Simulation summary

compound	symmetry	case	observed	theory	remark	maximum zone-center phonon frequency (no LO-TO splitting) [cm⁻¹]
titanium tin selenide (TiSnSe4)	-	isolated sheet, -1.5% biaxial strain in its plane	-	DFT (PBEsol)	without LO-TO splitting	279
ordered In0.5Ga0.5N	P-4m2	-	-	DFT (PBE)	without LO-TO splitting	591
Y2ScGaN4	P2/m	-	-	PET-OMAD-S+D3(BJ) (machine-learned potential)	without LO-TO splitting	633
titanium oxide (TiO2)	Pnma	+1.5% shear strain between [100] and [010]	unstrained TiO2 (rutile, P42/mnm): highest zone-centre phonon 826 cm⁻¹ (Raman)	r2SCAN meta-GGA	without LO-TO splitting	1017
trigonal K1.5Na0.5CrO4	-	-3% uniaxial strain along [0001], other dimensions held	unstrained K1.5Na0.5CrO4 (P-3m1): highest zone-centre phonon 943.5 cm⁻¹ (powder, 297 K, infrared absorption)	DFT (PBE)	without LO-TO splitting	972
WVO4	Cmmm	-	-	PET-OMat-S (machine-learned potential)	doubtful: it relaxed to a cell whose proportions differ from the given one's by over 8%; without LO-TO splitting	822
PtRu2	I4/mmm	-	-	DFT (PBE)	without LO-TO splitting	258
SiGe7	P-43m	-1.6% biaxial strain in the (111) plane	-	GFN1-xTB (tight binding)	without LO-TO splitting	325
AlAgSeS	I2_12_12_1	-	-	vdW-DF-cx	without LO-TO splitting	431
B2 AlRu	Pm-3m	+2.4% biaxial strain in the (001) plane, other dimensions held	-	DFT (PBE)	without LO-TO splitting	279
calcium fluoride (CaF2)	Fm-3m	-	highest zone-centre phonon 323 cm⁻¹ (fluorite, single crystal, 300 K, Raman spectroscopy)	rSCAN	without LO-TO splitting	332
ordered In0.5Ga0.5Te	-	isolated sheet	-	PBEsol+D3	without LO-TO splitting	256
BiZrCaKO6	F-43m	on the lattice of KCaZrNbO6	-	DFT (PBEsol)	without LO-TO splitting	888
CdZnTe2	R3m	-	-	bond-order (force field)	without LO-TO splitting	226
RhIrO4	Cmmm	-	-	PET-OMAD-S (machine-learned potential)	without LO-TO splitting	742
tantalum sulfide (TaS2)	-	isolated sheet, on the lattice of TaSe2	-	DFT (PBE)	without LO-TO splitting	343
strontium boride (SrB6)	Pm-3m	on the lattice of LaB6	-	PET-OMAD-S (machine-learned potential)	without LO-TO splitting	1196
Au-Cu-Sn compound Au3CuSn4	P-3m1	-	-	r2SCAN meta-GGA	without LO-TO splitting	209
ordered In0.4Ga0.6P	R3m	-	-	GFN1-xTB (tight binding)	without LO-TO splitting	377
manganese sulfide (MnS)	Fm-3m	-	MnS (rock salt, Fm-3m): highest zone-centre phonon 185 cm⁻¹ (infrared reflectance)	DFT (PBEsol)	not the ground state; without LO-TO splitting	260
SnZr3S2Se6	Pm	-	-	PET-MAD-S 1.6+D3(BJ) (machine-learned potential)	without LO-TO splitting	317
ordered Sn0.5Ge0.5O2	F-43m	-	-	rigid-ion Morse (force field)	without LO-TO splitting	1013
chromium chloride (CrCl3)	-	isolated sheet	-	MACE-MPA-0 (machine-learned potential)	without LO-TO splitting	353
ordered Sn0.25Ge0.75	P6_3mc	+0.5% biaxial strain in the (0001) plane	-	GFN1-xTB (tight binding)	without LO-TO splitting	239